First-principles data

Zr<sub>2</sub>Te (No. 63), +3% (010) biaxial strain | rev-vdW-DF2 | calculated band-gap energy: 0.00 eV
CaMg<sub>5</sub>As<sub>4</sub> (No. 164), +1% (0001) biaxial strain | HSE06 | calculated band-gap energy: 1.54 eV
AgGaSe<sub>2</sub> (No. 84) | WC | calculated band-gap energy: 2.50 eV [lab value: AgGaSe2 (I-42d): band gap 1.8 eV (powder, optical band gap)]
RhSnTe (P21/c), +1.5% biaxial strain in the (010) plane | HSE06 | calculated band-gap energy: 0.59 eV
MgCdRh<sub>8</sub>Zn<sub>4</sub>Si<sub>2</sub> (No. 139), strained +4.5% in shear between [001] and [100] | r²SCAN | calculated band-gap energy: 0.00 eV
MnNi<sub>6</sub> (No. 12) | r²SCAN | calculated band-gap energy: 0.00 eV
C2H8Cl2N4Se2Zn (P-1) | DD-RSH-CAM | calculated band-gap energy: 6.39 eV
V<sub>2</sub>Ru (No. 139) | HSE12s | calculated band-gap energy: 0.00 eV
HfV<sub>3</sub>Mg<sub>2</sub>C<sub>2</sub> (No. 156) | r²SCAN | calculated band-gap energy: 0.00 eV
Fr<sub>3</sub>CuAg<sub>2</sub>Bi<sub>2</sub> (No. 12), in the Fr<sub>3</sub>CuAg<sub>2</sub>Sb<sub>2</sub> lattice | DSH | calculated band-gap energy: 1.53 eV
C6H5ClN2O2 (Pc), at 1 GPa | rev-vdW-DF2 | calculated band-gap energy: 1.29 eV
GaB3N2Sb2 (Pm) | sX-LDA | calculated band-gap energy: 0.00 eV
CaIn<sub>2</sub>S<sub>4</sub> (No. 97) | evGW0@r2SCAN | calculated band-gap energy: 3.61 eV [lab value: CaIn2S4 (Fd-3m): optical gap 2.03 eV (powder, direct, hydrothermal microspheres, UV-Vis DRS Tauc plot)]
Ir<sub>2</sub>PtMn (No. 47) | HSE06 | calculated band-gap energy: 0.00 eV
MnGeSb<sub>2</sub>O<sub>8</sub> (No. 65) | optB88-vdW (remark: not the ground state) | calculated band-gap energy: 0.00 eV
Sc3Pt2Ga (Immm), -0.5% biaxial strain in the (010) plane | SCAN+rVV10 | calculated band-gap energy: 0.00 eV